Calculated properties

| Crystal | Space group | Method | Calculated band gap [eV] | measured |
|---|---|---|---|---|
| lithium nickel oxide (LiNiO$_2$) | P2$_1$/c | r2SCAN+U | 1.0 | LiNiO2 (R-3m): band gap = 0.4 eV (powder) |
| TaNb$_2$Sn | Ama2 | DFT (PBE) | 0.0 | - |